Simulation summary

HSE06 run on Sr2SnS3 (C2/c) finished: calculated electronic band gap = 2.39 eV
HSE06 run on ScPdAuAg (I-4m2) finished: calculated electronic band gap = 0.00 eV
HISS+SOC run on CaPt2Ga2 (P4/nmm) finished: calculated electronic band gap = 0.00 eV
rev-vdW-DF2 run on CsIBr2 (R-3m), (11-20) slab, 16.1 Å thick film finished: calculated electronic band gap = 1.73 eV
vdW-DF3-opt2 run on ordered GaP0.5As0.5 (P4/mmm) finished: calculated electronic band gap = 0.00 eV [observed: GaP0.5As0.5 (alloy, F-43m): band gap = 2.0 eV (300 K)]
HSE12s run on PdIn, (001) film, about 10 Å thick, with Al for the outermost In finished: calculated electronic band gap = 0.00 eV
HISS run on B4P2AsSb (R3m) finished: calculated electronic band gap = 1.17 eV
HISS run on YRhPdIn (F-43m), (1 1 0) slab, 9.4 Å thick film finished: calculated electronic band gap = 0.00 eV